First-principles data

| Formula | Symmetry | Case | Theory | Remark | Result | experimental value |
|---|---|---|---|---|---|---|
| Ir1 Rh3 | Pm-3m, cubic | -1.5% strain applied along the [001] axis | GAM | without LO-TO splitting | top optical phonon 246 cm-1 | - |
| Ba2 Fe1 O3 | Immm, orthorhombic | - | DFT (r2SCAN) | - | density of states within about 0.4 eV of the Fermi level 0.116 states/eV per atom; spin polarisation near the Fermi level 27.56 %; largest spin moment on one atom 3.472 μB | - |
| ZrMoGe4 | Cmmm | on the lattice of WMoGe4 | DFT (PBEsol) | - | electron-phonon coupling constant λ 0.353; electrons' mean free path at 300 K 9.492 nm | - |
| zinc-blende GaN | F-43m | at 12 GPa | PET-OMAD-S (machine-learned potential) | - | longitudinal speed of sound in a polycrystal 7.537 km/s; transverse speed of sound in a polycrystal 3.950 km/s; elastic Debye temperature 596.2 K | GaN (P63mc) at ambient pressure: longitudinal speed of sound 7.8 km/s (from the single-crystal elastic constants), transverse speed of sound 4.44 km/s (from the single-crystal elastic constants), Debye temperature 600 K (298 K) |
| Ge8 Pb1 Si3 | P1, triclinic | - | DFT (r2SCAN) | doubtful | mean electron mass 0.13 m_e | - |
| Ga1 Sc2 Si2 | P4/mbm, tetragonal | - | DFT (PBEsol) | - | bulk modulus 102 GPa | - |
| CsErS2 | R-3m | +2.4% biaxial strain in the (0001) plane, other dimensions held | DFT (PBEsol) | - | mean distance to the nearest neighbour 2.941 Å; shortest distance from Cs to its first shell of neighbours 3.485 Å; longest distance from Cs to its first shell of neighbours 3.485 Å | - |
| Au4 K1 Rb1 Te4 Tl2 | C2/m, monoclinic | - | DFT (PBEsol) | - | energy of formation -0.38 eV/atom | - |
| NaInF2Cl2 | P4/mmm | - | RS-DDH | - | onset of strong absorption (10 per μm) 7.392 eV; reflectance at 589 nm 3.813 %; refractive index at 589 nm 1.485; extinction coefficient at 589 nm 0.000; refractive index at 193 nm 1.653; extinction coefficient at 193 nm 0.000 | - |
| Ni2Ge2STe3 | R3m | on the lattice of Pb2Ge2STe3 | PBEsol+DMFT | - | largest lasting moment of a d shell in the paramagnet 0.249 μB; largest instantaneous moment of a d shell 1.041 μB; mass enhancement of the quasiparticles 1.330 | - |
| Bi2 Ca2 O2 Pb3 | P-4m2, tetragonal | - | hybrid DFT (HSE06) | - | volume 26.2 Å³/atom | - |
| Bi3 Ga1 P4 | Pm, monoclinic | - | hybrid DFT (HSE06) | - | calculated band gap 0.00 eV | - |
| Au1 Cu1 In4 | P4/mmm, tetragonal | - | HSEsol+SOC | - | density of states within about 0.2 eV of the Fermi level 0.325 states/eV per atom | - |
| Pd1 Sb3 Zr2 | P-4m2, tetragonal | - | DFT (r2SCAN) | - | density of states within about 0.2 eV of the Fermi level 0.472 states/eV per atom | - |
| Mg1 S1 Se2 Zn2 | I-4m2, tetragonal | - | BEEF-vdW | - | elastic constant C13 44.00 GPa; elastic constant C33 76.48 GPa; elastic constant C44 29.60 GPa; Poisson's ratio (Hill average) 0.313; longitudinal speed of sound in a polycrystal 4.598 km/s; transverse speed of sound in a polycrystal 2.398 km/s | - |
| wolframite-type MgWO4 | - | -1% equibiaxial strain in (001) | r2SCANh | - | calculated smallest direct gap 4.827 eV | unstrained MgWO4 (wolframite, monoclinic, P2/c): band gap 4.06 eV |
| Al3 In1 N6 Sc2 | Pm, monoclinic | - | r2SCAN+D3(BJ)-ATM | - | mean electron mass 0.46 m_e | - |
| In1 Sr4 Zn1 | P4/mmm, tetragonal | +1.2% strain applied along the [001] axis | DFT (r2SCAN) | - | volume 39.3 Å³/atom | - |
| Co4 Fe3 Ge1 | P4/mmm, tetragonal | 8 GPa | rev-vdW-DF2 | - | net moment 1.76 μB/atom | - |
| WC-type ZrSe | P-6m2, hexagonal | - | PET-OMat-S (machine-learned potential) | without LO-TO splitting | top optical phonon 231 cm-1 | - |
| Ag1 Bi1 F4 | I4_1/amd, tetragonal | - | hybrid DFT (HSE06) | - | lowest optical phonon at the zone centre (negative if imaginary) -50.27 cm⁻¹ | - |
| w-BAs | - | -4.5% strain along [0001], no Poisson relaxation | GFN1-xTB (tight binding) | - | energy relative to the unstrained cell 37.30 meV/atom; uniaxial stress, positive in tension -21.38 GPa | - |
| sinoite (Si2N2O) | - | +0.8% equibiaxial strain in (100) | DFT (PBEsol) | - | volume 12.1 Å³/atom | unstrained Si2N2O (Cmc21): volume 11.70 Å³/atom (diffraction) |
| N1 Ti1 | P-6m2, hexagonal | - | hybrid DFT (HSE06) | - | lowest optical phonon at the zone centre (negative if imaginary) 474.6 cm⁻¹ | - |
| Al1 La1 Pt1 | P4/nmm, tetragonal | - | MS-PBEl | - | density of states within about 0.2 eV of the Fermi level 0.584 states/eV per atom | - |
| Hf1 Pt2 Te6 | R-3, rhombohedral | - | r2SCAN+D3(BJ) | - | density 8.494 g/cm³; mean distance to the nearest neighbour 2.728 Å; lattice constant a 6.815 Å; lattice constant c 19.45 Å; mean distance from the Te site to its 3 nearest neighbours 2.766 Å | - |
| antiperovskite Mn3InN | - | - | MS2 | - | energy of formation -0.22 eV/atom | - |
| Ta2 W1 | C2/m, monoclinic | - | DFT (r2SCAN) | - | volume 17.2 Å³/atom | - |
| Al1 Ni6 Zr1 | P4/mmm, tetragonal | (110)-plane biaxial strain: +3%, cell clamped out of plane | DFT (PBEsol) | without LO-TO splitting | top optical phonon 297 cm-1 | - |
| Mo1 Ta5 | P4/mmm, tetragonal | - | SOGGA | - | volume 17.2 Å³/atom | - |
| Ag1 In1 Se1 Te1 | I2_12_12_1, orthorhombic | - | r2SCAN+D3(BJ) | - | energy of mixing from AgInTe2 and AgInSe2 in the I-42d structure 11.39 meV/atom | - |
| Mg3 Zr1 | P-6m2, hexagonal | - | DFT (PBEsol) | - | resistivity times mean free path, ρλ (in the basal plane) 12.31 10⁻¹⁶ Ω m²; resistivity times mean free path, ρλ (along c) 17.24 10⁻¹⁶ Ω m² | - |